At the rev-vdW-DF2 level, WMoO6 (Pm) (+2.4% biaxial strain in the (001) plane) shows a distance from molybdenum to the furthest atom in its first coordination sphere of 2.198 Å and an ε⊥ (normal to the (001) plane) of -3.335 %. According to PBE, ψ-Au3In2 (biaxially strained by +2% in the (0001) plane) has a calculated band gap of 0.00 eV. According to PBEsol, Pb2HfNbO6 (P4/mmm, No. 123) has a ΔEf of -2.35 eV/atom. At the PBE level, Pb2ZrTiO6 (Fm-3m, No. 225) shows a directionally averaged hole effective mass (harmonic mean) of 0.470 m0. According to HSE06@PBE, berlinite AlPO4 (P3121) has a calculated band gap of 7.43 eV. When AlPO4 (phase not stated) is measured, the optical gap is 8.1 eV. At the PBEsol level, GeSc4Te7 (P-3m1, No. 164) (remark: doubtful: it includes the strain energy of another functional's geometry) shows a ΔEf of -0.98 eV/atom. According to PBEsol, V3O4 (Fd-3m) has a mean density of states in a window of roughly ±0.4 eV centred on EF of 0.860 states/eV per atom, a spin polarization P close to the Fermi level of 35.75 % and a maximum spin magnetic moment on a single atom of 1.569 μB. At the PBEsol level, In3PAs2 (Imm2, No. 44) (remark: doubtful) shows a Debye temperature from elastic constants of 249.6 K. At the MACE-MPA-0 (machine-learned potential) level, AuCu3Sn4 (C2/m, No. 12) shows a Hill shear modulus of 21.55 GPa and a Young's modulus E in the Hill approximation of 58.72 GPa. According to PBE+D3(BJ), ZrSnSe4 (P-3m1, No. 164) has a volume per atom of 25.0 A^3/atom. At the PBE level, beta-quartz BeF2 shows a density of 2.070 g cm⁻³, a mean nearest-neighbor separation of 1.562 Å, an a of 4.922 Å, a unit-cell parameter c of 5.393 Å and a minimum distance from Be to any other atom of 1.562 Å. When it is measured, a = 4.9, c = 5.38 Å (diffraction). When BeF2 (amorphous) is measured, the density is 1.986 g/cm³ (298 K). According to LDA, Cs3Sr (Pm-3m, No. 221) has a bulk modulus B of 4 GPa. According to PET-OMAD-S (machine-learned potential), Li3La (P4/mmm, No. 123) (remark: doubtful: the cell is unstable against strain in DFT) has a Hill shear modulus of 74.24 GPa, a Young's modulus E in the Hill approximation of 150.1 GPa, a single-crystal elastic constant C11 of 87.45 GPa, a single-crystal elastic constant C12 of 21.06 GPa, a single-crystal elastic constant C13 of 21.39 GPa and a single-crystal elastic constant C33 of 179.9 GPa. According to PET-OMAD-S (machine-learned potential), Hf8C3N3 (C2/m, No. 12) (biaxially strained by +1% in the (001) plane) has a strain energy per atom of 3.465 meV per atom and an average in-plane stress (tensile positive) of 4.021 GPa. At the PBEsol level, Cs2AgInF6 (Fm-3m, No. 225) (in the Cs2NaInF6 lattice) shows a lowest Γ-point phonon frequency excluding acoustic modes (imaginary reported as negative) of 56.01 1/cm, a direction-averaged optical dielectric constant of 2.810, an isotropically averaged refractive index n(λ → ∞) of 1.676 and a Δn (ne − no) of 0.000. At the TPSS level, Mn2SSe (C222, No. 21) (strained +1.12% in shear between [001] and [100]) shows a net magnetic moment μ of 0.00 Bohr magnetons per atom.